Simulation summary

Compound  Space group  System  Theory  Remark  Result  experiment
CdP2  Pna21  neutral P vacancy (site 1 of 2), 24-atom cell, P-rich  PBEsol  -  formation enthalpy 2.2 eV  -
Pd2EuSi2  I4/mmm  -  PBEsol  -  calculated electronic band gap 0.0 eV  -
TiZrGe2Si2  C2  -  r2SCAN  -  mean density of states in a window of roughly ±0.2 eV centred on EF 0.333 states/eV per atom  -
zinc-blende BP  F-43m  (110) surface, 8.0 Å film  PBEsol  -  calculated electronic band gap 0.4 eV  bulk BP (F-43m): band gap = 2.0 eV (298 K)
Ta2O5 (110)  Cmmm  slab thickness = 11.0 Å  SCAN  doubtful: it includes the strain energy of another functional's geometry  specific surface energy 0.7 J/m2  -
MoW2Si6 (110)  Fmmm  slab thickness = 7.8 Å  PBEsol  -  mean density of states in a window of roughly ±0.2 eV centred on EF 0.435 states/eV per atom  -
rock-salt CsCl (110)  Fm-3m  slab thickness = 9.7 Å  MS2  -  calculated electronic band gap 4.9 eV  bulk CsCl (Pm-3m): band gap = 8.3 eV
rock-salt BaTe  Fm-3m  -  optB88-vdW  -  electron effective mass 0.32 m₀  -